PBEsol gives a freestanding sheet of As2Se3 (-0.8% uniaxial strain along the shortest lattice vector) (remark: without LO-TO splitting) a top optical phonon of 289 cm⁻¹.
PBE predicts that CdPbSeTe [Pmm2] (remark: without LO-TO splitting) has a top optical phonon of 146 cm⁻¹.
MACE-MPA-0 (machine-learned potential) gives In2NP [P-4m2] (remark: without LO-TO splitting) a top optical phonon of 403 cm⁻¹.
PBEsol gives CoAl2 [P-3m1] (remark: without LO-TO splitting) a top optical phonon of 351 cm⁻¹.
r²SCAN gives hexagonal close-packed Y (-1.5% [11-20] uniaxial strain) (remark: without LO-TO splitting) a top optical phonon of 158 cm⁻¹.
MACE-MPA-0 (machine-learned potential) gives NiSi [No. 59] (remark: doubtful; without LO-TO splitting) a top optical phonon of 346 cm⁻¹. In experiments on NiSi (Pnma), the highest zone-centre phonon is 398 cm⁻¹ (film, Raman scattering at room temperature).
PET-OMAD-S (machine-learned potential) predicts that HfZr5CN5 [No. 156] (remark: without LO-TO splitting) has a top optical phonon of 614 cm⁻¹.
PBE predicts that ordered In0.75Ga0.25P [No. 215] (remark: without LO-TO splitting) has a top optical phonon of 317 cm⁻¹.
PBEsol predicts that B2 TiPt [Pm-3m] (at 9 GPa) (remark: without LO-TO splitting) has a top optical phonon of 173 cm⁻¹.
PBEsol gives CsCl-type RbCl (+2.4% equibiaxial strain in (110), other strain components zero) (remark: without LO-TO splitting) a top optical phonon of 94 cm⁻¹. Experiment gives RbCl (Fm-3m) a highest zone-centre phonon of 118 cm⁻¹ (film, far-infrared transmission).
PBEsol gives rock-salt MgS [Fm-3m] (remark: without LO-TO splitting) a top optical phonon of 257 cm⁻¹. Experiment gives MgS (Fm-3m) a highest zone-centre phonon of 240 cm⁻¹ (infrared spectroscopy).
CHGNet 0.3.0 (machine-learned potential) gives ordered CdSe0.5Te0.5 [No. 160] (remark: without LO-TO splitting) a top optical phonon of 127 cm⁻¹.
PBE+D3(BJ) predicts that NbPBr [P-6m2] (remark: without LO-TO splitting) has a top optical phonon of 303 cm⁻¹.
Stillinger-Weber (force field) predicts that Cd3ZnS3Se [R3m] (+2.4% biaxial strain in the (10-10) plane) (remark: without LO-TO splitting) has a top optical phonon of 402 cm⁻¹.
PW91 gives ordered Cd0.5Hg0.5S0.5Te0.5 [No. 156] (under biaxial strain of +2% in the (0001) plane) (remark: without LO-TO splitting) a top optical phonon of 248 cm⁻¹.
CHGNet 0.3.0 (machine-learned potential) gives ordered W0.5Mo0.5O3 [No. 38] (+2% equibiaxial strain in (001), other strain components zero) (remark: without LO-TO splitting) a top optical phonon of 882 cm⁻¹.